DFT results

- rhombohedral AuO2Sc (R-3m), +3% biaxial strain in the (0001) plane, other dimensions held: HSE06 computed band gap 3.21 eV
- cubic Nb3Ru (Fm-3m): HSE06 density of states within about 0.2 eV of the Fermi level 0.498 states/eV per atom, mean Fermi velocity 5.523 10⁵ m/s
- CoWF6 (R-3): PET-OMat-S (machine-learned potential) volume 14.8 Å³ per atom
- tetragonal CaFH2Rb (P4/mmm): CAM-B3LYP (remark: without LO-TO splitting) top optical phonon 1137 cm⁻¹
- orthorhombic AgAlSeTe (I212121): TPSSh computed smallest direct gap 1.903 eV
- orthorhombic Al2In3P4Sb (Imm2), -1.6% uniaxial strain along [100]: r²SCAN lowest optical phonon at the zone centre (negative if imaginary) 44.77 cm⁻¹
- PtCoO2 (R-3m), +1.5% shear strain between [0001] and [11-20]: r2SCAN+SOC density of states within about 0.2 eV of the Fermi level 0.113 states/eV per atom, energy relative to the unstrained cell 0.620 meV/atom, shear stress 1.294 GPa
- InGa3N4 (R3m), +1.5% shear strain between [1-100] and [11-20]: PBEsol computed band gap 0.52 eV [experiment: InGa3N4 (alloy, P63mc): band gap = 2.55 eV (film, 105 nm, 295 K, optical transmission)]
- tetragonal GaInNa2Te4 (I-4), at 8 GPa: PBEsol+U volume 26.2 Å³ per atom
- tetragonal B2VW2 (P4/mbm): r2SCAN-L volume 10.9 Å³ per atom
- MnFeB2 (Amm2), +3% biaxial strain in the (001) plane: r²SCAN net moment 1.14 μB per atom [experiment: unstrained MnFeB2 (alloy, Pnma): saturation moment per atom = 0.6816 μB (magnetometry)]
- CoGe (Pnma): HSE06 energy of formation 0.06 eV per atom
- monoclinic GeNi10Sn (C2/m): HSE06 (remark: doubtful: it relaxed to a cell whose proportions differ from the given one's by over 8%) energy of formation -0.20 eV per atom
- Sc3AgGa2 (P4/mmm): PBEsol volume 18.6 Å³ per atom
- monoclinic Nb2Se5 (C2/c): r²SCAN mean distance from the Se site to its first shell of neighbours 2.601 Å
- TaW4 (R-3m), +2% biaxial strain in the (11-20) plane: PBEsol lowest optical phonon at the zone centre (negative if imaginary) 155.0 cm⁻¹